Computed values

formula & space group & case & theory & result & measured \\
\hline
KLaTiO4 & P4/nmm & at 2.5 GPa & PBEsol & a 3.796 Å; lattice parameter c 13.27 Å; density ρ 5.036 g/cm3; average nearest-neighbor distance ⟨d_NN⟩ 2.098 Å; min. K–1NN distance 2.671 Å; maximum first-shell K–neighbour separation r_max 2.694 Å & KLaTiO4 (P4/nmm) at ambient pressure: a = 3.842, c = 13.47 Å (298 K, X-ray powder diffraction) \\
Cd4HgS5 & Imm2 & - & PBEsol & a 4.129 Å; b lattice parameter 20.63 Å; lattice parameter c 5.830 Å; density ρ 5.422 g/cm3; average nearest-neighbor distance ⟨d_NN⟩ 2.524 Å & Cd4HgS5 (phase not stated): density 5.492 g/cm³ (orthorhombic, X-ray density from lattice parameters) \\
Br2Cl3F3 & Cm & - & PBE+D3(BJ) & a 8.546 Å; b lattice parameter 6.293 Å; lattice parameter c 6.560 Å; density ρ 3.049 g/cm3; average nearest-neighbor distance ⟨d_NN⟩ 2.053 Å; conventional-cell β 93.63 ° & - \\
Fe2Ni2O & Cmmm & -1.5% uniaxial strain along [001] & PBEsol & a 6.166 Å; b lattice parameter 6.654 Å; lattice parameter c 2.556 Å; density ρ 7.759 g/cm3; average nearest-neighbor distance ⟨d_NN⟩ 1.965 Å; min. Ni–1NN distance 1.914 Å & - \\
Pb2HfTiO6 & Pmm2 & +2.4% biaxial strain in the (100) plane & PBE & a 3.994 Å; b lattice parameter 8.208 Å; lattice parameter c 4.400 Å; density ρ 8.483 g/cm3; average nearest-neighbor distance ⟨d_NN⟩ 2.056 Å; min. O–1NN distance 1.745 Å & - \\
Na2LiF3 & P-3m1 & under biaxial strain of +2% in the (0001) plane & PBE & a 3.234 Å; lattice parameter c 7.754 Å; density ρ 2.598 g/cm3; average nearest-neighbor distance ⟨d_NN⟩ 2.249 Å; min. F–1NN distance 2.178 Å; maximum first-shell F–neighbour separation r_max 2.321 Å & - \\
cubic perovskite LaAlO3 & - & - & LDA & a 3.744 Å; density ρ 6.765 g/cm3; average nearest-neighbor distance ⟨d_NN⟩ 2.027 Å; min. La–1NN distance 2.648 Å; maximum first-shell La–neighbour separation r_max 2.648 Å & a = 3.79 Å (E2_1 (perovskite type), listed as cubic, diffraction); LaAlO3 (rhombohedral perovskite, R-3c): density 6.51 g/cm³ \\
NbWTe4 & P-6m2 & +3% uniaxial strain along [1-100] & rev-vdW-DF2 & a 3.676 Å; lattice parameter c 13.79 Å; density ρ 8.256 g/cm3; average nearest-neighbor distance ⟨d_NN⟩ 2.770 Å; min. Te–1NN distance 2.748 Å; maximum first-shell Te–neighbour separation r_max 2.814 Å & - \\